Simulation summary

| Compound | Symmetry | Case | Method | Remark | Result | experiment |
|---|---|---|---|---|---|---|
| W3MoSi8 | P2/m | - | PET-OMAD-S (machine-learned potential) | - | Hill shear modulus 166.6 GPa; polycrystalline Young's modulus (Hill) 396.2 GPa | - |
| NiAl | P4/mmm | in the unit cell of TiAl | SevenNet-0 (machine-learned potential) | - | Hill shear modulus 8.79 GPa; polycrystalline Young's modulus (Hill) 11.68 GPa; elastic stiffness constant C<sub>11</sub> 50.56 GPa; elastic stiffness constant C<sub>12</sub> 4.30 GPa; elastic stiffness constant C<sub>13</sub> -27.56 GPa; elastic stiffness constant C<sub>33</sub> 32.39 GPa | unstrained NiAl (Pm-3m): shear modulus = 71.5 GPa (polycrystal, 295 K); unstrained NiAl (Pm-3m): Young's modulus = 195 GPa (single crystal, scanning acoustic microscopy and depth-sensing indentation) |
| rutile SnO<sub>2</sub> | - | - | rigid-ion Morse (force field) | - | Hill shear modulus 116.7 GPa; polycrystalline Young's modulus (Hill) 296.1 GPa; elastic stiffness constant C<sub>11</sub> 302.1 GPa; elastic stiffness constant C<sub>12</sub> 187.9 GPa; elastic stiffness constant C<sub>13</sub> 131.3 GPa; elastic stiffness constant C<sub>33</sub> 421.6 GPa | shear modulus = 101.8 GPa (single crystal, average of measured elastic constants), Young's modulus = 263 GPa (298 K), C11 = 261.7 GPa (single crystal), C12 = 177.2 GPa (single crystal), C13 = 155.5 GPa (single crystal), C33 = 449.6 GPa (single crystal) |
| Sc<sub>5</sub>AlN<sub>6</sub> | C2/m | - | PET-OMAD-S+D3(BJ) (machine-learned potential) | - | Hill shear modulus 169.0 GPa; polycrystalline Young's modulus (Hill) 403.6 GPa; Hill-averaged Poisson ratio 0.194; v<sub>L</sub> (polycrystal) 9.995 km s⁻¹; shear sound speed (polycrystalline) 6.160 km s⁻¹; elastic-constant Debye temperature T<sub>D</sub> 926.0 K | - |
| PtNi<sub>3</sub>Si<sub>8</sub> | Cmmm | - | PET-OMat-S (machine-learned potential) | - | Hill shear modulus 25.14 GPa; polycrystalline Young's modulus (Hill) 71.20 GPa | - |
| CdHgZnSe<sub>3</sub> | Imm2 | - | Stillinger-Weber (force field) | - | Hill shear modulus 25.10 GPa; polycrystalline Young's modulus (Hill) 65.61 GPa; Hill-averaged Poisson ratio 0.307; v<sub>L</sub> (polycrystal) 3.715 km s⁻¹; shear sound speed (polycrystalline) 1.961 km s⁻¹; elastic-constant Debye temperature T<sub>D</sub> 220.1 K | - |
| Sn | Fm-3m | - | PET-OMat-S (machine-learned potential) | - | Hill shear modulus 7.65 GPa; polycrystalline Young's modulus (Hill) 21.76 GPa; elastic stiffness constant C<sub>11</sub> 52.05 GPa; elastic stiffness constant C<sub>12</sub> 43.83 GPa; elastic stiffness constant C<sub>44</sub> 11.58 GPa | Sn (I41/amd): shear modulus = 18 GPa; Sn (tetragonal, I41/amd): Young's modulus = 54.3 GPa (polycrystal) |
| ZrSnS<sub>2</sub>Se<sub>2</sub> | Pm | - | DFT-LDA | doubtful | Hill shear modulus 18.54 GPa; polycrystalline Young's modulus (Hill) 47.12 GPa; Hill-averaged Poisson ratio 0.270 | - |
| CdHgSeTe | P3m1 | - | GGA-PBEsol | doubtful | Hill shear modulus 12.75 GPa; polycrystalline Young's modulus (Hill) 34.99 GPa; elastic stiffness constant C<sub>11</sub> 63.64 GPa; elastic stiffness constant C<sub>12</sub> 41.83 GPa; elastic stiffness constant C<sub>13</sub> 31.58 GPa; elastic stiffness constant C<sub>33</sub> 74.69 GPa | - |
| CaCuS2 | P4/mmm | - | SevenNet-0 (machine-learned potential) | - | Hill shear modulus 15.87 GPa; polycrystalline Young's modulus (Hill) 43.44 GPa; elastic stiffness constant C<sub>11</sub> 139.2 GPa; elastic stiffness constant C<sub>12</sub> 74.47 GPa; elastic stiffness constant C<sub>13</sub> 14.81 GPa; elastic stiffness constant C<sub>33</sub> 67.96 GPa | - |
| K<sub>2</sub>PtH<sub>4</sub> | I4/mmm | - | GGA-PBEsol | - | Hill shear modulus 8.81 GPa; polycrystalline Young's modulus (Hill) 22.73 GPa; elastic stiffness constant C<sub>11</sub> 27.02 GPa; elastic stiffness constant C<sub>12</sub> 11.58 GPa; elastic stiffness constant C<sub>13</sub> 12.50 GPa | - |
| SiGe5N8 | I-4 | - | PET-MAD-S 1.6 (machine-learned potential) | - | Hill shear modulus 117.4 GPa; polycrystalline Young's modulus (Hill) 299.0 GPa; elastic stiffness constant C<sub>11</sub> 307.0 GPa; elastic stiffness constant C<sub>12</sub> 175.3 GPa; elastic stiffness constant C<sub>13</sub> 174.8 GPa; elastic stiffness constant C<sub>33</sub> 313.5 GPa | - |
| SrBaHfSnO<sub>6</sub> | P4/mmm | - | MACE-MPA-0 (machine-learned potential) | - | Hill shear modulus 90.29 GPa; polycrystalline Young's modulus (Hill) 224.6 GPa; elastic stiffness constant C<sub>11</sub> 283.5 GPa; elastic stiffness constant C<sub>12</sub> 78.09 GPa; elastic stiffness constant C<sub>13</sub> 77.27 GPa; elastic stiffness constant C<sub>33</sub> 282.0 GPa | - |
| Ga2NAs | P-4m2 | on the lattice of Ga2NP | PET-OMat-S (machine-learned potential) | - | Hill shear modulus 58.80 GPa; polycrystalline Young's modulus (Hill) 152.0 GPa; elastic stiffness constant C<sub>11</sub> 238.0 GPa; elastic stiffness constant C<sub>12</sub> 42.84 GPa; elastic stiffness constant C<sub>13</sub> 89.71 GPa; elastic stiffness constant C<sub>33</sub> 178.5 GPa | - |
| AlBP2 | R3m | - | SevenNet-l3i5 (machine-learned potential) | - | Hill shear modulus 49.75 GPa; polycrystalline Young's modulus (Hill) 128.2 GPa; elastic stiffness constant C<sub>11</sub> 152.9 GPa; elastic stiffness constant C<sub>12</sub> 69.08 GPa; elastic stiffness constant C<sub>13</sub> 59.74 GPa; elastic stiffness constant C<sub>33</sub> 239.0 GPa | - |
| Ti<sub>2</sub>Si<sub>3</sub>C<sub>5</sub> | R3m | - | PET-MAD-S 1.6 (machine-learned potential) | - | Hill shear modulus 106.9 GPa; polycrystalline Young's modulus (Hill) 269.2 GPa; elastic stiffness constant C<sub>11</sub> 369.3 GPa; elastic stiffness constant C<sub>12</sub> 91.72 GPa; elastic stiffness constant C<sub>13</sub> 97.07 GPa; elastic stiffness constant C<sub>33</sub> 365.9 GPa | - |